Simulation summary

rev-vdW-DF2 gives GeSnBr2I2 (R3m) a mean electron effective mass of 0.35 m_e.
Measurements on CsSb (P212121) find a band gap of 0.8 eV. DFT-r2SCAN predicts that CsSb (P63/mmc) has a calculated band gap of 0.00 eV.
DFT-PBEsol predicts that ZrHfO4 (I-4m2) (+3% biaxial strain in the (001) plane) has a lattice constant a of 4.106 Å, a lattice constant c of 10.20 Å, a density of 6.445 g/cm³, a mean distance to the nearest neighbour of 2.094 Å, a shortest distance from Hf to its first shell of neighbours of 2.088 Å and a longest distance from Hf to its first shell of neighbours of 2.097 Å.
rVV10 predicts that AlBN2 (Amm2) has a formation energy of -0.88 eV/atom.
DFT-PBEsol gives HfTi2IrSi4 (Pm) (+1.2% (001) biaxial strain) a density of states within about 0.2 eV of the Fermi level of 0.497 states/eV per atom.
DFT-r2SCAN gives Sn3SSe2 (Immm) a volume of 26.4 Å³/atom.
Experiment gives YTaO4 (M' monoclinic, P2/c) a formation enthalpy of -2067 kJ/mol (powder, 298 K, oxide melt solution calorimetry with literature oxide enthalpies). MACE-MPA-0 (machine-learned potential) predicts that YTaO4 (Pbcn) has a formation energy of -3.26 eV/atom.
DFT-PBEsol predicts that Y6ScAlN8 (R-3m) has a volume of 13.2 Å³/atom.